Calculated properties

crystal, symmetry, case, measured, functional, remark, result
Al6P3SbAs2, C2, -, -, PBE, -, electron effective mass 0.29 m_0
zinc-blende gallium nitride, -, -, GaN (P63mc): volume 11.52 Å³/atom (diffraction), PBE, -, cell volume per atom 12 Å³ per atom
Sb2Se3 (antimony selenide), -, "neutral antisite Se on the Sb sublattice in a sheet, in the selenium-rich limit, using a cell of 35 atoms", -, PBEsol, -, energy of formation 1.1 eV
trigonal GeSi2, P3m1, "(11-20) surface, H-passivated thin film, t = 7.8 Å", -, PBEsol, -, centre-to-centre vertical distance between the film's highest and lowest atoms other than hydrogen 5.857 angstrom; shortest distance between non-H atoms 2.342 angstrom
Li, -, "(110) film, about 7 Å thick", -, LDA (VWN)+SOC, -, DOS near E_F (about ±0.2 eV) 0.535 states/eV per atom
monoclinic Al5In3Ga2As10, Pm, -, -, r²SCAN, -, cell volume per atom 24 Å³ per atom
3R-gallium selenide, -, "two-dimensional structure, 2-layer slab", GaSe (phase not stated): electron affinity 3.35 eV, LDA, -, EA 4.4 eV
orthorhombic Sn4SiGe3O16, Immm, -, -, PBEsol, -, heat of formation -1.8 eV/atom
quartz-type germanium dioxide, -, -, formation enthalpy -131.7 kcal/mol (quartz type), LDA, doubtful: it includes the strain energy of another functional's geometry, heat of formation -1.9 eV/atom
BiSbTe3, -, sheet, -, HSEsol, -, calculated maximum bandgap in the neighbourhood of the Fermi energy 1.179 eV; calculated gap between the highest occupied and lowest unoccupied levels 1.179 eV
monoclinic InVSe4, P2/m, "two-dimensional structure, 1L", -, PBEsol, -, workfunction 5.6 eV
monoclinic B3N2P, Cm, "O substituting for N (site 1 of 4), site fraction 1/12", -, PBEsol, -, cell length a 10.17 angstrom; unit-cell edge length b 2.795 angstrom; c 6.761 angstrom; ⟨d⟩ from the doped site to its 4 NNs 1.764 angstrom; volumetric strain based on volume per atom 1.206 %